Ag2S3 (#71) / DFT (PBEsol) / computed band gap Eg 0.00 eV
MoReS4, freestanding sheet, biaxial in-plane strain ε = +3% / DFT (r2SCAN) / work function φ 4.53 eV
WCr2PtC (#123), -0.5% (001) biaxial strain / AM05 / net magnetic moment μ 0.00 Bohr magnetons per atom
Kr (#194) / HSE06+D3 (remark: doubtful: two programs disagree under rVV10) / lattice parameter c 7.057 Å [measured: Kr (P63/mmc): c = 6.53 Å (film, 26 K)]
Ni3Cd (I4/mmm), spins ferromagnetic / DFT (PBEsol) / lattice parameter a 3.680 Å / lattice parameter c 14.61 Å / mass per unit volume 9.682 g cm⁻³ / nearest-neighbor distance averaged over all atoms 2.590 Å
Cu2NiSnO4 (#10), AFM ↑↑↓↓ / HSEsol / maximum site-projected spin moment 1.692 μ_B / energy relative to the FM-initialized state -1.678 meV per Ni atom
MnAu2Ga (#225) / DFT (PBEsol) / net magnetic moment μ 0.97 Bohr magnetons per atom
TaW2C (#65) / DFT (PBEsol) / lowest zone-centre optic mode frequency (negative when imaginary) 96.94 cm^-1
TaHf7N4 (#156), biaxially strained by +1.6% in the (0001) plane, cell otherwise fixed / mBEEF / electronic density of states near the Fermi level (within about 0.4 eV) 0.541 states/eV per atom
Ag6Ge2O7 (#4), +1% uniaxial strain parallel to [001] / hybrid DFT (HSE06) / computed direct gap Eg,dir 1.418 eV / strain energy 0.126 meV per atom / uniaxial stress (+ tensile, − compressive) 0.277 GPa
Ba5Sb2OTe (#123) / MACE-MPA-0 (machine-learned potential) / E_f -1.57 eV/atom
LaZrP2 (#166) / hybrid DFT (HSE06) / electronic density of states near the Fermi level (within about 0.2 eV) 0.330 states/eV per atom / mean Fermi velocity ⟨vF⟩ 7.333 10⁵ m/s